Calculated properties

Within r2SCAN+rVV10, CoPSe3 in R-3, rhombohedral is found to have a volume of 20.1 Å³/atom.
Within PBE+U, Co2Mn3FeO8 in R-3m, rhombohedral is found to have a volume of 11.1 Å³/atom.
AcN in P63mc, hexagonal (-0.75% biaxial strain in the (0001) plane) was studied in TPSS, where its volume equals 24.9 Å³/atom.
Within vdW-DF-cx, Ta2PdS6 in C2/m is found to have a volume of 18.8 Å³/atom. Experimentally, it has a volume of 19.25 Å³/atom (diffraction).